According to r²SCAN, RbGaH4 (rubidium gallium hydride) [F-43m, cubic] ((111) biaxial strain, ε = +0.5%) (remark: without LO-TO splitting) has a highest Γ-point phonon frequency of 1867 cm^-1. According to r²SCAN, YNiAuZn intermetallic [R3m, rhombohedral] has an atomic volume of 18.3 Å^3/atom. According to r²SCAN, wolframite-type gallium orthotantalate [P2/c, monoclinic] ((001) biaxial strain, ε = +2.4%) has a strain energy of 13.51 meV atom⁻¹ and an average in-plane stress (σ_xx + σ_yy)/2 (tensile > 0) of 8.110 GPa. At the PET-MAD-S 1.6 (machine-learned potential) level, BaCuScSe3 (barium copper scandium selenide) [P21/m, monoclinic] shows a G_Hill of 28.78 GPa, a polycrystalline Young's modulus (Hill) of 72.00 GPa, a Voigt-Reuss-Hill Poisson ratio ν_VRH of 0.251, a longitudinal acoustic velocity (polycrystalline average) of 4.040 km/s, a transverse wave speed c_T in a polycrystalline solid of 2.330 km/s and a Debye temperature derived from elastic moduli of 262.7 K. According to mBEEF, NbW2AlN4 [P3m1] has an atomic volume of 11.6 Å^3/atom. At the GGA-PBEsol level, K2CdSnS4 (potassium cadmium tin sulfide) [I-4, tetragonal] shows a lowest zone-center optical phonon frequency (negative if imaginary) of 53.93 cm^-1, a mean electronic dielectric constant ε_∞ of 4.696, a zero-frequency electronic refractive index (directional average) of 2.167 and a birefringence n_∥ − n_⊥ relative to the optic axis of -0.091. At the r²SCAN level, NaBe4As3 [P4/mmm] shows a mass density of 3.598 g/cc, a mean NN distance of 2.395 Å, a lattice constant a of 3.726 Å, a c lattice constant of 9.434 Å and an average distance from the Na site to its 20 nearest neighbors of 3.558 Å. According to DFT-LDA, 1T-palladium diselenide (-1% axial strain in the [0001] direction) has an atomic volume of 18.6 Å^3/atom. Experiment gives unstrained PdSe2 (Pbca) a volume of 21.20 Å³/atom (diffraction). At the DFT-LDA level, Y2GeBr2 [R-3m, rhombohedral] shows a bulk modulus B_0 of 32 GPa. At the GGA-PBEsol level, SrY2Te4 [P2/m] shows a bulk modulus B_0 of 33 GPa. According to GGA-PBEsol, Ti3InN (titanium indium nitride) [Pmmm, orthorhombic] has a bulk modulus B_0 of 138 GPa. At the DD-r²SCANH level, Sr2ScSbO6 [I4/m, tetragonal] ((110) biaxial strain, ε = +1.6%) shows a calculated bandgap energy of 6.62 eV. According to DFT-LDA, LaIrSiC [P4/nmm, tetragonal] has an enthalpy of formation of -0.61 eV/atom. According to r²SCAN, tristrontium tungstate [C2/m, monoclinic] has a mean separation ⟨d⟩ between strontium and its 5 closest neighbors of 2.508 Å. According to r²SCAN+D3(BJ)-ATM, BiSb3O8 [C2, monoclinic] (remark: doubtful) has a harmonic mean of the directional hole effective masses of 3.474 m_e. At the r²SCAN level, VNb3C2P2 [P3m1, trigonal] shows a density of states within about 0.2 eV of the Fermi energy of 0.368 states/eV per atom.